Computed values

H3 Li3 P2 (space group #6) by DD-r2SCANH → calculated lowest direct bandgap 3.512 eV
Cd1 Sb2 Sr2 (space group #36) by HSE → calculated lowest direct bandgap 1.258 eV
Li1 S2 Sc1 (space group #160) by HSE → calculated lowest direct bandgap 3.617 eV
wurtzite zinc(II) sulfide (space group #186), -1% biaxial strain in the (10-10) plane by DD-RSH-CAM → calculated lowest direct bandgap 4.060 eV [measured: unstrained ZnS (2H, P63mc): band gap = 3.91 eV (2 K, gap at Gamma)]
Al4 As7 Ga3 (space group #119) by LC-ωPBE → calculated lowest direct bandgap 6.249 eV
Hf1 Se6 Sn2 (space group #164) by vdW-DF-cx → calculated lowest direct bandgap 0.894 eV
Sb2Se3 (space group P-3m1) by HSE12s → calculated lowest direct bandgap 0.404 eV [measured: Sb2Se3 (Pnma): smallest direct gap = 1.22 eV]
tungstic oxide (WO3) (space group #113), -1.5% biaxial strain in the (100) plane by HSE → calculated lowest direct bandgap 2.800 eV, total energy per atom referenced to zero strain 0.503 meV per atom, mean in-plane normal stress in the tension-positive convention -1.129 GPa [measured: unstrained WO3 (P21/c): smallest direct gap = 3.5 eV (direct optical gap, photoelectrochemical)]
molybdic oxide (MoO3) (space group #9) by HSE (remark: doubtful) → calculated lowest direct bandgap 3.635 eV [measured: MoO3 (orthorhombic alpha-MoO3, Pnma): smallest direct gap = 3.2 eV (nanostructure, diffuse reflectance spectroscopy)]
SnPbCl4 (space group P-1) by DD-RSH-CAM → calculated lowest direct bandgap 4.816 eV
Ga4 Se3 Te3 (space group #1), at 2 GPa by HSE → calculated lowest direct bandgap 2.003 eV
Cd3HgS2Se2 (space group R3m) by HSE → calculated lowest direct bandgap 1.127 eV